Simulation summary

compound	symmetry	case	theory	remark	result	measured
corundum-type V2O3	R-3c	-2% uniaxial strain along [1-100]	PET-OMat-S (machine-learned potential)	-	volume 10.7 Å³/atom	unstrained V2O3 (R-3c): volume 9.91 Å³/atom (diffraction)
N2 Nb1 Zr1	P4/mmm	+2.4% biaxial strain in the (001) plane	DFT-PBE	-	lattice parameter a 3.264 Å; cell length c 4.459 Å; density 7.417 g/cm3; mean NN distance 2.230 Å; smallest first-neighbour distance of nitrogen 2.230 Å; longest N–X distance (X = first-shell neighbor) 2.308 Å	-
Al2CS	R3m	-0.5% uniaxial strain along [1-100]	DFT-PBE	-	lattice parameter a 3.448 Å; cell length c 18.24 Å; density 2.591 g/cm3; mean NN distance 2.044 Å; smallest first-neighbour distance of sulfur 2.321 Å; longest S–X distance (X = first-shell neighbor) 2.614 Å	-
delafossite PtCoO2	-	-	WC	doubtful	near-Fermi-level density of states (DOS, window half-width ≈ 0.2 eV) 0.159 states/eV per atom	-